DFT results

Experiment gives CdGa2S4 (I-4) a smallest direct gap of 3.25 eV (thiogallate, 300 K, forbidden transition, optical). B1WC gives defect chalcopyrite CdGa₂S₄ a computed direct gap Eg,dir of 3.219 eV. Experiment gives HfS3 (monoclinic ZrSe3-type, P21/m) a smallest direct gap of 2.3 eV (nanostructure, UV-vis-NIR absorption). DD-PBE0 gives HfS3 (P21/m) (-1.5% uniaxial strain along [010]) a computed direct gap Eg,dir of 1.840 eV. HSE06 predicts that GaAl4N2P3 (I-4m2) (+0.8% biaxial strain in the (001) plane) has a computed direct gap Eg,dir of 0.677 eV, an E_strained − E_unstrained of 1.082 meV per atom and an average in-plane stress (tensile positive) of 1.366 GPa. WC gives Cs2TeN2 (R-3m) a computed direct gap Eg,dir of 1.448 eV.